{"compound": "SnGeO4", "space_group": "Pmmm", "method": "HISS", "volume per atom [Å3/atom]": 10.5}
{"compound": "baddeleyite-type NbNO", "space_group": "P21/c", "method": "DFT (PBEsol)", "calculated band gap Eg [eV]": 1.56, "experiment": "NbNO (P21/c): optical gap 2.1 eV (at an unstated temperature, on a film)"}
{"compound": "triclinic AgInSnTe3Se", "space_group": "P1", "method": "DFT (r2SCAN)", "ΔHf [eV per atom]": -0.34}
{"compound": "Ba2Co3IrCu2", "space_group": "Pm", "method": "SevenNet-l3i5 (machine-learned potential)", "ΔHf [eV per atom]": 0.05}
{"compound": "tetragonal TaVRu2", "space_group": "P4/mmm", "system": "on the lattice of ZrVRu2", "method": "DFT (PBEsol)", "remark": "without LO-TO splitting", "highest optical phonon frequency at Γ [cm^-1]": 206}
{"compound": "Li4Sr3Sn2N6", "space_group": "C2/m", "method": "DFT (r2SCAN)", "volume per atom [Å3/atom]": 14.5}
{"compound": "tetragonal Rb2TiCl4Br2", "space_group": "I4/mmm", "method": "DFT (PBEsol)", "G_VRH [GPa]": 6.85, "polycrystalline Young's modulus (Hill) [GPa]": 17.47, "Voigt-Reuss-Hill Poisson ratio ν_VRH": 0.275, "longitudinal sound speed in the polycrystalline material [km s⁻¹]": 2.562, "transverse sound velocity vt of the polycrystalline aggregate [km s⁻¹]": 1.428}
{"compound": "Cs2KAlCl6", "space_group": "Fm-3m", "method": "PBEsol+D3(BJ)", "mean high-frequency relative permittivity": 2.745, "n∞ (orientational average)": 1.657, "signed birefringence (nε − nω)": 0.000}
{"compound": "Cd2PAt", "space_group": "I-42d", "method": "DFT (PBEsol)", "ΔHf [eV per atom]": -0.26}
{"compound": "cubic RhPdAs", "space_group": "F-43m", "method": "PET-OMat-S (machine-learned potential)", "remark": "without LO-TO splitting", "highest optical phonon frequency at Γ [cm^-1]": 208}
{"compound": "trigonal Cu3Rh4Ge2", "space_group": "P-3m1", "method": "MACE-MPA-0 (machine-learned potential)", "K0 [GPa]": 185}
{"compound": "PbAg2Se2", "space_group": "I4/mmm", "method": "MS2", "remark": "doubtful: the gap is so narrow that the bands may be inverted", "effective mass of electrons [mₑ]": 0.06}
{"compound": "rhombohedral Zn3In2O6", "space_group": "R3m", "method": "DFT (PBEsol)", "lowest ω_opt(Γ) (< 0 if imaginary) [cm^-1]": 52.28}
{"compound": "orthorhombic ordered VMo0.25W0.75", "space_group": "Fmmm", "method": "DFT (r2SCAN)", "ΔHf [eV per atom]": -0.08}
{"compound": "cubic V7Ge", "space_group": "Pm-3", "method": "MACE-MPA-0 (machine-learned potential)", "G_VRH [GPa]": 63.26, "polycrystalline Young's modulus (Hill) [GPa]": 164.6, "single-crystal elastic constant C11 [GPa]": 235.3, "single-crystal elastic constant C12 [GPa]": 88.82, "single-crystal elastic constant C44 [GPa]": 57.35, "Voigt-Reuss-Hill Poisson ratio ν_VRH": 0.301}
{"compound": "Fe2Bi2O7", "space_group": "C2/m", "method": "rev-vdW-DF2", "remark": "doubtful: it includes the strain energy of another functional's geometry", "ΔHf [eV per atom]": -1.15}